Computed values

| crystal | space group | case | functional | V/N [Å³ per atom] | measured |
|---|---|---|---|---|---|
| KTaO3 | Pm-3m | -1% biaxial strain in the (001) plane | PW91 | 12.8 | unstrained KTaO3 (Pm-3m): volume = 12.69 Å³/atom (298 K, diffraction) |
| BaSb₂O₆ (barium antimonate) | P3̄1m, No. 162 | - | PBE | 16.5 | volume = 15.59 Å³/atom (294 K, diffraction) |
| In1 Na1 Se2 | R3̄m, No. 166 | under an applied pressure of 1 GPa | PET-OMAD-S (machine-learned potential) | 23.3 | In1 Na1 Se2 (R-3m) at ambient pressure: volume = 23.79 Å³/atom (diffraction) |
| L12 Ag₃Mg | - | - | PBEsol | 17.0 | volume = 17.34 Å³/atom (diffraction) |
| Au5 Sn1 | R32, No. 155 | - | PBEsol | 17.9 | volume = 17.88 Å³/atom (diffraction) |
| WC-type niobium nitride | - | +2% biaxial strain parallel to (112̄0) | PET-OMAD-S (machine-learned potential) | 11.0 | unstrained NbN (P-6m2): volume = 10.44 Å³/atom (diffraction) |
| ordered ZnTe₀.₇₅Se₀.₂₅ | P4̄3m, No. 215 | - | Stillinger-Weber (force field) | 26.9 | - |
| rock-salt strontium sulfide | - | - | PET-OMAD-S+D3(BJ) (machine-learned potential) | 25.6 | volume = 27.26 Å³/atom (diffraction) |